Calculated properties

Crystal	Symmetry	Case	measured	Method	Remark	Result
trigonal VW3Se7Te	P3m1	-	-	PBEsol+SOC	-	total magnetic moment per atom 0.07 μB per atom
orthorhombic NbMoRuIr5	Pmm2	-	-	PET-OMAD-S (machine-learned potential)	-	volume 14.3 Å^3/atom
rhombohedral CaMgPH	R-3m	(0001) in-plane biaxial strain of +2%	-	TPSS	-	average electron effective mass 0.49 mₑ
cubic LiVPtCd	F-43m	-	-	r2SCAN	-	directionally averaged hole effective mass (harmonic mean) 0.253 mₑ; GH 45.58 GPa; VRH-averaged elastic modulus E 123.3 GPa; stiffness matrix element C11 173.1 GPa; stiffness matrix element C12 122.4 GPa
cubic La3Cu4Ga4	I-43m	-	-	PBEsol	-	density of states N(E) averaged over approximately EF ± 0.4 eV 0.497 states/eV per atom
monoclinic C10H8 (naphthalene)	P21/c	-	-	rVV10	-	GH 5.49 GPa; VRH-averaged elastic modulus E 14.29 GPa; Hill-averaged Poisson ratio 0.303
Pb2Ge4SeTe5	C2/m	-	-	SevenNet-0 (machine-learned potential)	-	formation energy per atom -0.22 eV/atom
orthorhombic CO2 (carbon dioxide)	Pbcn	pressure: 4 GPa	-	HSE06+D3	-	maximum distance from O to its first-shell neighbors 1.160 Å; ΔV/V0 -22.54 %
monoclinic Gd2AgPtAl8Ge4	C2/m	-	-	SevenNet-l3i5 (machine-learned potential)	without LO-TO splitting	maximum zone-center phonon frequency (no LO-TO splitting) 302 cm^-1
trigonal Na2IrF6 (sodium hexafluoroiridate(IV))	P-31m	pressure: 5 GPa	-	SevenNet-0 (machine-learned potential)	-	volume 12.6 Å^3/atom
tetragonal NbRu2Al	P4/mmm	P4/mmm atomic arrangement with 67% mixed pairs	NbRu2Al (Fm-3m): volume 14.43 Å³/atom (diffraction)	r2SCAN	-	volume 14.5 Å^3/atom
ZrSe3	Cmcm	at 4.5 GPa	-	HSE06+D3(BJ)	doubtful	theoretical lowest direct band-gap energy E_dir 0.928 eV
RbTiPO5	Pna21	at 2.5 GPa	RbTiPO5 (Pna21) at ambient pressure: volume 13.91 Å³/atom (293 K, diffraction)	PET-MAD-S 1.6+D3(BJ) (machine-learned potential)	-	volume 13.4 Å^3/atom
hexagonal Hf2S (dihafnium sulfide)	P63/mmc	under +1.5% shear between [0001] and [11-20]	-	r2SCAN	-	avg. NN distance rNN 2.612 Å; minimum first-shell distance around Hf 2.612 Å; maximum distance from Hf to its first-shell neighbors 2.642 Å
hexagonal ordered Mg0.2Hg0.8S	P63mc	-	-	r²SCAN+D4	doubtful: it includes the strain energy of another functional's geometry	formation energy per atom -0.52 eV/atom
ZrTiPd2	P4/mmm	-	-	PBEsol	without LO-TO splitting	maximum zone-center phonon frequency (no LO-TO splitting) 246 cm^-1